When cubic magnesium fluorozirconate is calculated with DFT (LDA), the theoretical band-gap energy is 7.03 eV.
In experiments on unstrained RuB2 (Pmmn), the band gap is 0 eV (a metal, no gap). We ran DFT (PBEsol) on ruthenium diboride [Pmmn] (+1.5% [001]/[100] shear strain) and found that its theoretical band-gap energy is 0.00 eV.
We ran hybrid DFT (HSE06) on Ca2FeCo3Si4 [C222] and found that its theoretical band-gap energy is 0.00 eV.
We ran evGW@r²SCAN on GeSi2 [P-3m1] (-0.5% isotropic strain within the (0001) plane) and found that its theoretical band-gap energy is 1.09 eV.
When α-dimagnesium tricarbide is calculated with GLLB-SC, the theoretical band-gap energy is 3.16 eV.
We ran hybrid DFT (HSE06) on ordered CdS0.25Se0.75 [R3m] (+1% isotropic strain within the (0001) plane) and found that its theoretical band-gap energy is 1.53 eV.
We ran DD-RSH-CAM on CaPbN2 [I-42d] and found that its theoretical band-gap energy is 1.47 eV.
We ran hybrid DFT (HSE06) on LaInF6 [Fm-3m] (+2% isotropic strain within the (001) plane) and found that its theoretical band-gap energy is 8.00 eV.